Calculations on BaCoO2 (space group Cmcm) with HSE06 yield a volume of 16.1 Å³/atom. In the lab, BaCoO2 (P3121) shows a volume of 16.62 Å³/atom (diffraction).